According to PBE+U, Bi2CrNiO6 [C2/c, No. 15] has a heat of formation of -1.7 eV atom⁻¹. At the DFT (LDA) level, Sb2O2BrI [P4mm] (remark: doubtful) shows a hole eff. mass (directional harmonic avg.) of 0.565 m_e. At the rigid-ion Morse (force field) level, Mn2NiO3 [P-3m1, No. 164] shows a VRH shear modulus G of 86.41 GPa, an E_Hill of 216.6 GPa, an elastic modulus C11 of 259.1 GPa, an elastic modulus C12 of 91.13 GPa, an elastic modulus C13 of 88.27 GPa and an elastic modulus C33 of 264.5 GPa. According to DFT-PBEsol, Cu2InGaO4 [P-3m1, No. 164] (at 12 GPa) has a CBM effective mass of 0.49 m_e. According to DFT-PBE, LaYAl2O6 [P4/mmm, No. 123] (remark: doubtful) has a hole eff. mass (directional harmonic avg.) of 0.862 m_e. At the DFT-PBE level, Ni4N [P-43m, No. 215] (+2% biaxial strain in the (001) plane) shows an electronic density of states near the Fermi level (within about 0.2 eV) of 0.877 states/eV per atom, an elastic strain energy of 0.346 meV atom⁻¹ and a mean in-plane normal stress in the tension-positive convention of 0.313 GPa. According to PBE+D3(BJ), Ga2TeSe [R3m, No. 160] has an average nearest-neighbor distance of 2.513 Å, a lattice parameter a of 3.937 Å, a c of 24.28 Å and an average Ga-site bond length (4 nearest neighbors) of 2.548 Å. According to SevenNet-0 (machine-learned potential), Sc3GaH12 [R-3m] (remark: without LO-TO splitting) has a maximum zone-center phonon frequency (no LO-TO splitting) of 1733 cm-1. According to DFT-PBE, matlockite (PbFCl) (at 6 GPa) has a CBM effective mass of 0.39 m_e. According to HSE06@PBE, InGaSeTe [R3m, No. 160] (-2.4% biaxial strain in the (0001) plane) has a theoretical lowest direct band-gap energy E_dir of 1.437 eV. According to HSE06@PBE, SrAlSnH [P3m1, No. 156] has a theoretical band gap E_g of 1.1 eV. According to optB88-vdW, BaAgBi [P63/mmc] (at 0.5 GPa) has a theoretical band gap E_g of 0.0 eV. At the MACE-MPA-0+D3(BJ) (machine-learned potential) level, HgZnS2 [Cm, No. 8] (-1.5% uniaxial strain along [010]) shows an elastic strain energy of 0.884 meV atom⁻¹ and a uniaxial tensile stress (negative in compression) of -0.846 GPa. According to PBE+D3(BJ), trigonal Te [P3121] (at 8 GPa) has a cell volume per atom of 27 Å³/atom. Experimentally, Te (P3121) at ambient pressure has a volume of 34.00 Å³/atom (diffraction). At the DFT (LDA) level, h-BN [P63/mmc] (-4.5% biaxial strain in the (0001) plane) shows a theoretical band gap E_g of 3.8 eV. In experiments on unstrained BN (hexagonal, P63/mmc), the band gap is 6.4 eV (approximate). According to vdW-DF2, HfNb5N6 [P-6m2, No. 187] has a theoretical band gap E_g of 0.0 eV. According to LAK, RuAg2 [Fm-3m, No. 225] (remark: doubtful) has an average Fermi velocity of 3.360 10⁵ m/s. According to DFT-PBE, ilmenite NiTiO3 (-1.2% biaxial strain in the (0001) plane) has a cell volume per atom of 10 Å³/atom. Experimentally, unstrained NiTiO3 (R-3) has a volume of 10.11 Å³/atom (diffraction). At the DFT-r2SCAN level, ZrSi5N8 [R-3m, No. 166] shows a hole eff. mass (directional harmonic avg.) of 0.653 m_e. At the DFT (LDA) level, TiNbN2 [Pmm2] shows a theoretical band gap E_g of 0.0 eV. At the DFT-r2SCAN level, Ta3Mo4 [C2/m, No. 12] shows a cell volume per atom of 17 Å³/atom. According to DFT-HSE06, ScGe2SbTe5 [P3m1, No. 156] (-2% biaxial strain in the (0001) plane) has a theoretical lowest direct band-gap energy E_dir of 0.643 eV. At the DFT-r2SCAN level, NbP [I41md] (+0.5% biaxial strain in the (001) plane) shows a lowest optical phonon frequency at Γ (imaginary shown as negative) of 181.0 cm-1. At the DFT-PBEsol level, GaBO3 [R-3c, No. 167] (on the lattice of AlBO3) (remark: doubtful) shows a hole eff. mass (directional harmonic avg.) of 1.394 m_e.